* CF$_2$N$_2$Sr$_2$ (P$\bar{3}$m1), -1% uniaxial deformation along [1$\bar{1}$00]: r2SCAN average volume per atom 16.7 Å3/atom
* CdGa$_2$Sc$_3$ (P4/mmm): PET-OMAD-S (machine-learned potential) average volume per atom 19.1 Å3/atom
* PdPtSb (F$\bar{4}$3m): PET-MAD-S 1.6 (machine-learned potential) average volume per atom 19.8 Å3/atom
* Al$_8$NiPt$_3$ (Pm$\bar{3}$m): BEEF-vdW average volume per atom 17.1 Å3/atom
* InS (indium monosulfide) (C2/m): rVV10 average volume per atom 27.5 Å3/atom; vs lab value: InS (Pnnm): volume 23.29 Å³/atom (diffraction)
* Cu$_2$GeHgS$_2$Te$_2$ (C2), under biaxial strain of -2% in the (010) plane: PET-OMat-S (machine-learned potential) average volume per atom 24.2 Å3/atom
* Al$_2$CuMo (P4/mmm): EAM (force field) (remark: doubtful: it relaxed to a cell whose proportions differ from the given one's by over 8%) average volume per atom 16.0 Å3/atom
* Ag$_2$Au$_2$O$_4$PbSn (C2): PBEsol average volume per atom 16.7 Å3/atom
* low-cristobalite gallium orthophosphate: vdW-DF average volume per atom 13.9 Å3/atom; vs lab value: volume 13.89 Å³/atom (diffraction)
* MoSn2 (I4/mcm): mBEEF average volume per atom 20.3 Å3/atom
* InNi$_5$ (Cmmm): PET-OMat-S (machine-learned potential) average volume per atom 12.2 Å3/atom
* Sr2AlO3H (I4mm), at 6 GPa: PET-OMat-S (machine-learned potential) average volume per atom 12.5 Å3/atom
* CdPb$_2$SSe$_2$ (P$\bar{3}$m1): TPSSh average volume per atom 26.3 Å3/atom
* Al$_3$AsGaP$_3$ (R3m): PBEsol average volume per atom 21.0 Å3/atom
* CuHg$_2$InSe$_4$ (I$\bar{4}$), under biaxial strain of +1% in the (001) plane: PBEsol average volume per atom 26.5 Å3/atom
* CuGeSiTa (P4/nmm): optB88-vdW average volume per atom 15.0 Å3/atom